First-principles data

PET-OMat-S (machine-learned potential) gives ScIn$_2$B$_2$N$_5$ [R3m, No. 160] a V/N of 11.7 Å³ per atom. MACE-MPA-0 (machine-learned potential) gives indium scandium oxide (In$_3$ScO$_6$) [R$\bar{3}$, No. 148] a V/N of 13.3 Å³ per atom. vdW-DF-cx gives Na$_6$AsPS$_8$ [Pm, No. 6] (under uniaxial strain of +2% in the [001] direction) (remark: doubtful) an electron effective mass of 1.87 m_0. PBEsol predicts that ordered Mg$_{0.5}$Zn$_{0.5}$Se [P1, No. 1] has a V/N of 24.2 Å³ per atom. r²SCAN+D4 predicts that AlB$_2$N$_3$ [P6$_3$mc, No. 186] has a V/N of 7.4 Å³ per atom. PBEsol predicts that wurtzite AlAs [P63mc] (-2% uniaxial strain along [0001]) has a V/N of 22.6 Å³ per atom. When unstrained AlAs (F-43m) is measured, the volume is 22.67 Å³/atom (diffraction). sX-LDA gives ordered GaP$_{0.25}$As$_{0.25}$Sb$_{0.5}$ [Amm2, No. 38] (pressurized to 1 GPa) a computed VBM–CBM gap of 0.40 eV. r2SCAN gives TaCoNiGa [P-42m] a total magnetic moment per atom of 0.34 μB per atom. r²SCAN+rVV10 predicts that C2H6O2 [P212121] has a hole effective mass (harmonic mean over directions) of 5.471 m_0. rVV10 predicts that LaIBr [P21/m] has a ΔH$_f$ of -1.87 eV atom⁻¹. PBE+U predicts that CoNiF5 [C2/c] has a V/N of 12.5 Å³ per atom. LDA gives Xe [P63/mmc] (at 1.5 GPa) a V/N of 43.3 Å³ per atom. r2SCAN predicts that SnB$_2$ZrO$_6$ [R$\bar{3}$, No. 148] has a ΔH$_f$ of -2.66 eV atom⁻¹. r²SCAN+rVV10 gives tungsten molybdenum telluride (WMo$_2$Te$_6$) [P$\bar{6}$m2, No. 187] a V/N of 26.6 Å³ per atom. PBEsol gives UOsGa5 [P4/mmm] (+3% biaxial strain in the (100) plane) a density of states within about 0.4 eV of the Fermi energy of 0.844 states/eV per atom, a max. atomic spin moment m$_s$ of 1.755 μB, a strain energy per atom of 23.47 meV/atom and an avg. in-plane stress (+ = tension) of 6.631 GPa. HSE06 gives NbVNi$_6$ intermetallic [P$\bar{6}$m2, No. 187] (remark: doubtful: it includes the strain energy of another functional's geometry) a ΔH$_f$ of -0.14 eV atom⁻¹.